Calculated properties

tetragonal ordered Sc0.5Al0.5N (space group I41/amd), at 4 GPa | PBEsol | lowest optical-branch frequency at the BZ center (negative for an imaginary mode): 185.0 cm-1
tetragonal SrAuCuSi2 (space group I-4m2), +0.8% uniaxial strain along [001] | PET-OMAD-S (machine-learned potential) | volume: 18.1 Å3/atom
L12 Fe3Ga (space group Pm-3m) | optB86b-vdW | density of electronic states g(E) within roughly 0.2 eV on either side of the Fermi level: 0.562 states/eV per atom | mean magnitude of the group velocity on the Fermi surface: 2.684 10⁵ m/s | spin polarization ratio near the Fermi energy: -11.22 % | maximum atom-resolved spin moment: 2.321 Bohr magnetons [observed: Fe3Ga (Fm-3m): ordered moment = 2.5 μB (for Fe)]
cubic IrAg7 (space group Fm-3m), +3% biaxial strain in the (001) plane | r2SCAN | density of electronic states g(E) within roughly 0.2 eV on either side of the Fermi level: 0.356 states/eV per atom | total energy per atom referenced to zero strain: 7.639 meV/atom | direction-averaged in-plane stress σip (positive for tension): 2.136 GPa
orthorhombic ordered In0.8Al0.2P (space group Imm2) | BEEF-vdW | E_form: -0.30 eV/atom
B1 CaO, -1% biaxial strain in the (110) plane | HSE06 | theoretical minimum vertical band gap: 5.628 eV [observed: unstrained CaO (NaCl structure, Fm-3m): smallest direct gap = 6.88 eV (2 K, at X)]
orthorhombic GaAl2B2Sb5 (space group Imm2) | PBEsol | volume: 24.1 Å3/atom
orthorhombic La2Cd4Zn2GaSn (space group C222) | MS1 | volume: 23.4 Å3/atom
NbAu3 (space group P63/mmc) | PET-OMat-S (machine-learned potential) | E_form: 0.01 eV/atom
tetragonal LaY3O4F4 (space group I4mm) | SCAN+rVV10 (remark: doubtful: the cell and its end members may not have kept one structure) | mixing enthalpy with respect to P4/nmm YOF and P4/nmm LaOF: 18.30 meV/atom
tetragonal LuZnGa5 (space group P4/mmm) | WC | density of electronic states g(E) within roughly 0.2 eV on either side of the Fermi level: 0.304 states/eV per atom
rhombohedral SrHgC2O6 (space group R-3) | PBEsol | theoretical minimum vertical band gap: 2.775 eV